First-principles data

* Hf<sub>2</sub>Zr<sub>2</sub>Nb<sub>3</sub>N<sub>7</sub> in C2/m: PET-OMat-S (machine-learned potential) (remark: without LO-TO splitting) top zone-centre optical mode 579 cm⁻¹
* Ba<sub>3</sub>NbFe<sub>2</sub>O<sub>9</sub> in P-3m1, substitutional manganese on the iron site, 1 in 4: DFT-PBEsol substitutional energy -1.46 eV
* D03 Fe<sub>3</sub>Si: AM05 electronic density of states near the Fermi level (within about 0.4 eV) 0.883 states/eV per atom, spin polarisation near the Fermi level -0.57 %, highest spin magnetic moment among all atomic sites 2.539 μ_B [experimental value: ordered moment 1.35 μB (DO3 ordered, for Fe, polarized neutron diffraction)]
* TiNbWN<sub>3</sub> in P-6, neutral vacant titanium site, 36-atom cell: r2SCAN+SOC (remark: doubtful: the average over energy may be far from the value at the Fermi level itself, and can even change the other way) electronic density of states near the Fermi level (within about 0.4 eV) 0.159 states/eV per atom
* Ba<sub>2</sub>SrSb<sub>2</sub> in P-3m1, (10-11) slab, 12.3 Å film: DFT-HSE06 ionization potential (IP) 2.90 eV
* AgCu<sub>5</sub>Zn<sub>4</sub> in P4/mmm, (101) slab, 8.6 Å film: DFT-PBEsol work function 4.32 eV
* TiPt<sub>3</sub>Si<sub>6</sub> in P3m1, neutral vacant silicon site (site 5 of 6), 30-atom cell, from the pure elements: DFT-HSE06 (remark: doubtful: it includes the strain energy of another functional's geometry) E<sub>f</sub> 1.16 eV
* SnSi4C3Ge2 in P3m1, As substituting for C (next to 1 Si), 1 in 9: DFT-r2SCAN substitutional energy 1.31 eV